compound	symmetry	system	method	remark	result	measured
Ni2GeO4F2	Pnma	-	vdW-DF-C09	doubtful: it includes the strain energy of another functional's geometry	ΔHf -1.37 eV atom⁻¹	-
TiMoSe4	P-6m2	external pressure of 6 GPa	r2SCAN+rVV10	-	total DOS at the Fermi energy 0.250 states/eV per atom	-
Ca3Co4Cd8	I4/mmm	-	DFT (PBE)	-	highest spin magnetic moment among all atomic sites 1.260 μB	-
HfZrS3Se	P3m1	biaxially strained by +1.2% in the (0001) plane	MACE-MPA-0+D3(BJ) (machine-learned potential)	-	cell volume per atom 22.8 Å³/atom	-
CuSe	Fm-3m	-	DFT (PBEsol)	-	cell volume per atom 16.1 Å³/atom	CuSe (P63/mmc): volume 19.31 Å³/atom (diffraction)
YCd2Si2	P-3m1	-	PET-OMat-S (machine-learned potential)	-	cell volume per atom 22.5 Å³/atom	-
CsScHf2O6	P4/mmm	-	DFT (PBEsol)	-	calculated minimum direct band gap 2.037 eV	-
SnS	-	2D slab	revPBE	doubtful	me* 0.90 m_e	-
TiVMoN3	P3m1	at 1.5 GPa	DFT (PBE)	-	cell volume per atom 9.4 Å³/atom	-
GaAlSb2	Pm	+0.8% strain applied along the [010] axis	DFT (PBEsol)	-	calculated bandgap 0.33 eV	-
GeSSe	-	2D slab	DFT (PBE)	doubtful: the gap is so narrow that the bands may be crossed or inverted	calculated minimum direct band gap 0.688 eV	-
Zn7S4Se3	R3m	-	Stillinger-Weber (force field)	-	lowest optical phonon frequency at Γ (imaginary shown as negative) 34.93 cm⁻¹	-